Computed values

Q: What does MS1 give for UPd2Si2 (I4/mmm) (under biaxial strain of +1.2% in the (001) plane)?
A: The magnetization M is 0.00 Bohr magnetons per atom.

Task: estimate the AM05 result for CoPt2Cu2 (P-3m1) (uniaxial strain ∥ [0001]: +2.4%).
Answer: magnetization M 0.43 Bohr magnetons per atom

Task: estimate the GGA-PBEsol result for FeAlSn (I4mm).
Answer: magnetization M 0.33 Bohr magnetons per atom

Task: estimate the PBEsol+SOC result for GdOH (R-3m) (under biaxial strain of +3% in the (0001) plane).
Answer: magnetization M 2.32 Bohr magnetons per atom

Task: estimate the MS-B86bl result for Fe5Pt3 (C2/m).
Answer: magnetization M 1.95 Bohr magnetons per atom

Task: estimate the HISS result for Co5Al4Si (P4/mmm).
Answer: magnetization M 0.26 Bohr magnetons per atom

Q: What does AM05 give for RbCr5S8 (C2/m) (+1.5% equibiaxial strain in (001), other strain components zero)?
A: The magnetization M is 1.07 Bohr magnetons per atom.

Task: estimate the LDA result for TiFe2Zn (P4/mmm) (on the lattice of TiFe2Cd) (remark: doubtful).
Answer: magnetization M 0.73 Bohr magnetons per atom

Q: What does HSE give for Ti6CrOsRu4 (Immm)?
A: The magnetization M is 0.17 Bohr magnetons per atom.

Task: estimate the AM05+U result for AmOCl (P4/nmm).
Answer: magnetization M 2.00 Bohr magnetons per atom

Q: What does mBJ give for Li2FeO4 (Cmcm) (remark: not the ground state)?
A: The magnetization M is 0.29 Bohr magnetons per atom.

Task: estimate the r²SCAN result for BaCeAuTe3 (Cmcm).
Answer: magnetization M 0.17 Bohr magnetons per atom

Task: estimate the r²SCAN result for Np2Rh2Al (P4/mbm).
Answer: magnetization M 1.38 Bohr magnetons per atom

Q: What does HSE give for TiMn2Te6 (C2/m) (+3% shear, axes [010] and [001])?
A: The magnetization M is 0.67 Bohr magnetons per atom.

Q: What does rev-vdW-DF2 give for MnPd5As (P4/mmm) (spins 120° spiral)?
A: The magnetization M is 0.00 Bohr magnetons per atom.

Q: What does vdW-DF-cx give for Sr2YFe3O9 (P-3m1)?
A: The magnetization M is 0.65 Bohr magnetons per atom.

Q: What does LDA give for TaFeRh6 (P4/mmm)?
A: The magnetization M is 0.44 Bohr magnetons per atom.

Q: What does TM give for MoMnFeZn (F-43m)?
A: The magnetization M is 0.23 Bohr magnetons per atom.

Task: estimate the GGA-PBEsol result for Sr2NiO4 (I4/mmm) (FM ordering).
Answer: magnetization M 0.06 Bohr magnetons per atom

Task: estimate the HSE result for Hf2MnCo3 (R-3m) (under biaxial strain of -1% in the (0001) plane).
Answer: magnetization M 0.96 Bohr magnetons per atom

Q: What does rev-vdW-DF2 give for MnS6F2 (C2/m)?
A: The magnetization M is 0.56 Bohr magnetons per atom.

Q: What does r²SCAN give for Fe3Pd3Mn2 (Pmmm) (+0.8% biaxial strain in the (001) plane) (remark: not the ground state)?
A: The magnetization M is 2.29 Bohr magnetons per atom.

In experiments on UPtIn (P-62m), the saturation moment per atom is 0.0833 μB (Fe2P type, polycrystal, 4.2 K, spontaneous moment).
Task: estimate the r²SCAN result for UPtIn (P-62m).
Answer: magnetization M 0.82 Bohr magnetons per atom

Task: estimate the LDA result for Sr2CoPd3Zn4 (P-4m2).
Answer: magnetization M 0.03 Bohr magnetons per atom

Q: What does HISS give for WCoPt6 (Fmmm)?
A: The magnetization M is 0.37 Bohr magnetons per atom.

Task: estimate the GGA-PBEsol result for B2 CoSi (uniaxial strain ∥ [001]: +0.8%).
Answer: magnetization M 0.24 Bohr magnetons per atom

Q: What does LDA give for ZrTa2Fe3 (P4/mmm) (ferromagnetic (100) planes stacked antiferromagnetically)?
A: The magnetization M is 0.00 Bohr magnetons per atom.

Task: estimate the AM05 result for SrFe7O12 (Im-3).
Answer: magnetization M 0.71 Bohr magnetons per atom

Task: estimate the GGA-PBEsol result for Fe3Cd2B2 (Cmmm) (cell parameters taken from Fe3Al2B2).
Answer: magnetization M 0.60 Bohr magnetons per atom

Q: What does LMBJ give for LiMgFeO3 (Imm2) (+0.75% uniaxial strain along [001])?
A: The magnetization M is 0.00 Bohr magnetons per atom.

Experimentally, Fe2AlB2 (Cmmm) has a net moment of 0.48 μB/atom (at 2 K, by magnetometry, on a single crystal).
Q: What does SCAN give for Fe2AlB2 (Cmmm) (uniaxial strain ∥ [100]: +1.2%)?
A: The magnetization M is 0.60 Bohr magnetons per atom.

Q: What does HSE give for MnGe4S5 (I4) (on the lattice of MnGe4Se5)?
A: The magnetization M is 0.50 Bohr magnetons per atom.